Simulation summary

compound & symmetry & case & functional & remark & V/N [Å3/atom] & experimental value \\
\hline
rhombohedral BaO3Ti & - & (0001)-plane biaxial strain: +1% & rigid-ion Morse (force field) & doubtful & 13.0 & unstrained BaO3Ti (R3m): volume 12.84 Å³/atom (diffraction) \\
WMo6 & Fmmm & -3% biaxial strain in the (010) plane & PBEsol & - & 14.9 & - \\
CrVO4-type PVO4 & Cmcm & -0.75% biaxial strain in the (001) plane & PBEsol & - & 10.6 & unstrained PVO4 (Cmcm): volume 10.65 Å³/atom (diffraction) \\
quartz-type GaO4P & - & (0001)-plane biaxial strain: +2.4% & PBE & - & 14.1 & unstrained GaO4P (P3121): volume 12.60 Å³/atom (173 K, diffraction) \\
K & Im-3m & - & PET-OMat-S (machine-learned potential) & - & 72.9 & volume 72.23 Å³/atom (78 K, diffraction) \\
orthorhombic Fe2MnPt & Pmm2 & (100)-plane biaxial strain: +2% & PBE & - & 13.5 & - \\
trigonal AlGaIn2N4 & P3m1 & - & PET-OMAD-S (machine-learned potential) & - & 13.2 & - \\
cubic Cd3Ta & Pm-3m & - & PBE & - & 19.9 & - \\
tetragonal H4HfV2 & I4_1/a & (001)-plane biaxial strain: -1% & PBE & - & 8.1 & - \\
cubic HfO6SnSr2 & Fm-3m & - & r2SCAN & - & 13.6 & - \\
monoclinic Al2P7Sc5 & C2/m & (010)-plane biaxial strain: -1% & PET-OMAD-S (machine-learned potential) & - & 17.3 & - \\
TiTa & Cmmm & -1% biaxial strain in the (010) plane & PBE & - & 17.5 & - \\